{"formula": "Ga3Al2P2As3", "sg": "Imm2, No. 44", "case": "(100) surface plane, 6.0-Å-thick slab", "xc": "PBEsol+D3(BJ)", "IP [eV]": 5.4}
{"formula": "Sn3Se4S2", "sg": "P-1, No. 2", "case": "two-dimensional (2D) nanosheet, thickness of 2 layers", "xc": "PBE+D3(BJ)", "IP [eV]": 6.1}
{"formula": "alpha-GeSe", "case": "two-dimensional (2D) nanosheet, thickness of 2 layers", "lab value": "GeSe (orthorhombic layered, Pnma): ionisation energy 5.48 eV (XPS)", "xc": "DFT-LDA", "IP [eV]": 4.5}
{"formula": "Cs2PdI6", "sg": "I4/mmm, No. 139", "case": "(100) surface plane, 4.4-Å-thick slab", "xc": "DFT (PBEsol)", "IP [eV]": 5.7}
{"formula": "Al2O3", "case": "slab cut parallel to the (100) plane, approximately 12 Å thick", "xc": "RPBE", "IP [eV]": 6.8}
{"formula": "AlInO3", "sg": "R3c", "case": "(11-20) surface, 7.7 Å film", "xc": "DFT-LDA", "IP [eV]": 6.9}
{"formula": "α-HGaO2", "sg": "Pnma", "case": "(010) surface, 4.5 Å film", "xc": "DFT (PBEsol)", "IP [eV]": 8.4}
{"formula": "CsTlP2S6", "sg": "Imm2, No. 44", "case": "(100) surface plane, 14.2-Å-thick slab", "xc": "DFT (PBEsol)", "IP [eV]": 5.7}
{"formula": "rutile TiO2", "sg": "P42/mnm, No. 136", "case": "(110) surface plane, 9.7-Å-thick slab", "lab value": "ionisation energy 8.2 eV ((110) face)", "xc": "DFT (PBEsol)", "IP [eV]": 7.3}
{"formula": "Pb2SnSe2Te", "sg": "Imm2, No. 44", "case": "(100) surface plane, 8.7-Å-thick slab", "xc": "DFT (PBEsol)", "IP [eV]": 4.5}
{"formula": "HfPtS4", "case": "two-dimensional (2D) nanosheet", "xc": "HSE06 hybrid DFT", "IP [eV]": 6.6}
{"formula": "w-BN", "sg": "P63mc", "case": "(11-20) surface, 6.4 Å film", "xc": "DFT (PBE)", "IP [eV]": 6.5}